Simulation summary

When MgPtPdSn (space group Pmmm) is calculated with SCAN, the mean atomic volume is 16.4 Å³/atom. When K2Na2O4Si (space group C2/m) is calculated with DFT-HSE06 (remark: without LO-TO splitting), the maximum zone-center phonon frequency (no LO-TO splitting) is 689 1/cm. We ran DFT-HSE06 on MnP-type tungsten phosphide (uniaxial strain ∥ [100]: -2%) and found that its calculated band gap E_g is 0.00 eV. In experiments on unstrained WP (Pnma), the band gap is 0 eV (a metal, no gap). When thallium tantalum selenide (space group I-43m) is calculated with SOGGA11, the lowest optical-branch frequency at the BZ center (negative for an imaginary mode) is -59.74 1/cm. We ran DFT-r2SCAN on aluminum niobate (space group I4_1md) (remark: without LO-TO splitting) and found that its maximum zone-center phonon frequency (no LO-TO splitting) is 867 1/cm. We ran rSCAN on Br2Pb3S2 (space group C2/m) and found that its electron band mass is 0.33 m_0. When gray tin (tin) (+1% isotropic strain within the (111) plane) is calculated with optB88-vdW, the density of states N(E) averaged over approximately E_F ± 0.2 eV is 0.104 states/eV per atom, the strain energy per atom is 1.645 meV/atom and the mean in-plane stress σ_∥ (positive = tensile) is 0.738 GPa. We ran DFT-HSE06 on Ca3Ag intermetallic (space group P-6m2) and found that its c33 is 43.11 GPa, its c44 is 9.52 GPa, its Poisson's ratio (Voigt–Reuss–Hill average) is 0.345, its longitudinal sound velocity v_l (polycrystalline) is 3.377 km s⁻¹, its speed of sound (shear waves, polycrystal) is 1.642 km s⁻¹ and its Debye temperature Θ_D from the average sound velocity is 164.6 K. When AsNO (space group Cc) (lattice fixed to that of PNO) is calculated with DFT-HSE06, the calculated band gap E_g is 4.48 eV. We ran PBEsol+D3 on AsClSr2 (space group R-3m) (ε_biax = +3% in the (0001) plane, all other strains zero) and found that its strain energy per atom is 14.27 meV/atom and its mean in-plane stress σ_∥ (positive = tensile) is 2.385 GPa. We ran DFT-HSE06 on Al2As3In2P (space group P-4m2) (-1% isotropic strain within the (110) plane) (remark: without LO-TO splitting) and found that its maximum zone-center phonon frequency (no LO-TO splitting) is 379 1/cm. We ran PET-OMat-S (machine-learned potential) on NiSnSb (space group F-43m) and found that its longitudinal sound velocity v_l (polycrystalline) is 3.590 km s⁻¹, its speed of sound (shear waves, polycrystal) is 1.448 km s⁻¹ and its Debye temperature Θ_D from the average sound velocity is 176.2 K.